DFT results

r²SCAN gives Bi₄Te₃O₄ [Amm2] (same cell size and shape as Bi₄Se₃O₄) a density of states within about 0.4 eV of the Fermi energy of 0.071 states/eV per atom.
GGA-PBEsol predicts that Zn₃Si [P6₃/mmc] has a cell volume per atom of 14.7 Å^3/atom.
HSE gives Sr₂IrH₅ [I4mm] (uniaxial strain ∥ [001]: +2.4%) a calculated energy band gap of 1.24 eV.
r2SCAN+D3(BJ)-ATM predicts that dilithium oxide [Fm3̄m] ((110)-plane biaxial strain: +2.4%, cell clamped out of plane) has a static dielectric constant ε0 of 7.4. Experiment gives unstrained Li2O (Fm-3m) a static permittivity of 8.8 (polycrystal, 298 K).
PET-OMAD-S (machine-learned potential) gives VPd₇ [I4/mmm] (uniaxial strain ∥ [110]: +1%) an energy difference ΔE with respect to the unstrained lattice of 0.896 meV atom⁻¹ and a σ_uniaxial (tensile > 0) of 1.904 GPa.
HSE12 gives Ag₂HgGeSe₃Te [Cm] a calculated energy band gap of 0.77 eV.
SOGGA gives In₄Ni₄BiSb₃ [P4̄3m] a cell volume per atom of 19.9 Å^3/atom.
HSE12+SOC predicts that Ag₂InAlTe₄ [I4̄] has a calculated energy band gap of 1.51 eV.
optB86b-vdW gives Cs2CdZrO4 [I-4] (remark: doubtful) a hole conductivity effective mass (directional harmonic mean) of 2.953 m0.
r²SCAN predicts that wurtzite beryllium monoxide has an elastic stiffness c44 of 146.8 GPa, a Poisson's ratio (Hill) of 0.202, a longitudinal acoustic velocity (polycrystalline average) of 12.08 km s⁻¹, a transverse wave speed cT in a polycrystalline solid of 7.384 km s⁻¹ and a Debye temperature from elastic constants of 1276 K. Experiment gives it a C44 of 152 GPa (wurtzite (bromellite), measured values adjusted to 0 K), a Poisson's ratio of 0.25 (ceramic), a longitudinal speed of sound of 12.15 km/s (298 K), a transverse speed of sound of 7.279 km/s (wurtzite, 298 K, Hill average of single-crystal elastic constants, ultrasonic pulse) and a Debye temperature of 1200 K (approximate).
PET-OMat-S (machine-learned potential) gives AlB₂N₃ [Cmc2₁] ((001)-plane biaxial strain: +3%, cell clamped out of plane) an energy difference ΔE with respect to the unstrained lattice of 29.64 meV atom⁻¹ and an average in-plane stress (tensile positive) of 20.18 GPa.
PET-OMat-S (machine-learned potential) gives LaNiCuSi [P6̄m2] a K0 of 94 GPa.
rMS-RPBEl predicts that V₄SiS₈ [F4̄3m] (same cell size and shape as V₄SiSe₈) has a density of states within about 0.4 eV of the Fermi energy of 0.295 states/eV per atom, a DOS spin polarization near EF of -77.72 % and a largest on-site spin moment of 1.052 μB.
MS-B86bl predicts that Ca₄PBiBrCl [P2/m] has a hole conductivity effective mass (directional harmonic mean) of 0.447 m0.
r²SCAN predicts that BaSrTe₂ [R3̄m] (remark: without LO-TO splitting) has a highest Γ-point phonon frequency of 133 cm^-1.
TASK predicts that CaZn2P2 [P-3m1] (+1.5% uniaxial strain along [11-20]) has a calculated minimum direct band gap of 1.828 eV.
vdW-DF-C09 predicts that LaYRuPd [F4̄3m] (remark: doubtful: it includes the strain energy of another functional's geometry) has a heat of formation of -0.47 eV atom⁻¹.
GGA-PBEsol gives ZnPb₃S₄ [C2/m] a calculated energy band gap of 0.67 eV.
GGA-PBEsol gives Mg4Zn2S4TeSe [Cm] a longitudinal acoustic velocity (polycrystalline average) of 4.992 km s⁻¹, a transverse wave speed cT in a polycrystalline solid of 2.417 km s⁻¹ and a Debye temperature from elastic constants of 282.6 K.
rSCAN predicts that TiP-type zirconium monoarsenide [P6₃/mmc] (under +1.8% shear between [112̄0] and [0001]) has a density of states within about 0.2 eV of the Fermi energy of 0.319 states/eV per atom, an energy difference ΔE with respect to the unstrained lattice of 2.375 meV atom⁻¹ and a shearing stress of 2.068 GPa.
HSE predicts that LiRuF6 [P312] (+1% biaxial strain in the (11-20) plane) has a wavenumber of the lowest-lying optical phonon at the Brillouin zone centre (negative if imaginary) of 115.4 cm^-1.
r²SCAN predicts that YTiNb2Ge2 [P4mm] (on the lattice of YScNb2Ge2) has a mean distance to the closest neighbouring atom of 2.811 Å and an average distance from the Ti site to its 13 nearest neighbors of 3.228 Å.
GGA-PBEsol gives Sr₃Bi₂S₄Te₂ [R3̄m] (remark: doubtful: it includes the strain energy of another functional's geometry) a heat of formation of -1.31 eV atom⁻¹.
MACE-MPA-0 (machine-learned potential) gives MgCdO₂ [Pmmn] an arithmetic mean of the Voigt and Reuss shear moduli of 62.42 GPa, an isotropic Young's modulus in the Voigt–Reuss–Hill (VRH) scheme of 161.8 GPa, a Poisson's ratio (Hill) of 0.296, a longitudinal acoustic velocity (polycrystalline average) of 6.001 km s⁻¹, a transverse wave speed cT in a polycrystalline solid of 3.228 km s⁻¹ and a Debye temperature from elastic constants of 472.8 K.
LDA+SOC gives cubic perovskite SrFeO3 [Pm-3m] (-1.5% biaxial strain in the (110) plane) a net magnetization of 0.68 Bohr magnetons per atom. As measured, unstrained SrFeO3 (Pm-3m) has a saturation moment per atom of 0.7 μB (in a saturating field, 4 K, pulsed-field magnetization along [111]).
r²SCAN predicts that Mg2ZnCdSe4 [I-4] has a static dielectric constant ε0 of 8.1.
rMS-RPBEl predicts that W₂Mo₂Si₅Ge₃ [I4mm] has a cell volume per atom of 14.0 Å^3/atom.
HSE gives Cd₂ZnSeTeS [Cc] an ω_max(Γ) of the simulation cell of 288.7 cm^-1 and an energy of mixing ΔE_mix (reference states: Cd₂ZnSeTe₂ and Cd₂ZnSeS₂, both in space group Cmc21) of 9.087 meV atom⁻¹.
GGA-PBEsol gives SrCa2As2 [P-3m1] (+1.2% biaxial strain in the (0001) plane) a static dielectric constant ε0 of 15.0.
r²SCAN gives CdSiN₂ [I4̄2d] (under an applied pressure of 8 GPa) a lattice parameter a of 4.764 Å, a lattice constant c of 8.017 Å, a ρ_calc of 6.152 g/cm³, a mean distance to the closest neighbouring atom of 1.860 Å, a shortest center-to-vertex distance in the N coordination polyhedron of 1.728 Å and a longest N–X distance (X = first-shell neighbor) of 1.728 Å.
PET-MAD-S 1.6 (machine-learned potential) predicts that Cs2AsF5 [I4mm] has a wavenumber of the lowest-lying optical phonon at the Brillouin zone centre (negative if imaginary) of 53.00 cm^-1.
PBEsol+D3(BJ) predicts that Ga4SnSb2Te [I-42m] has a heat of formation of -0.08 eV atom⁻¹.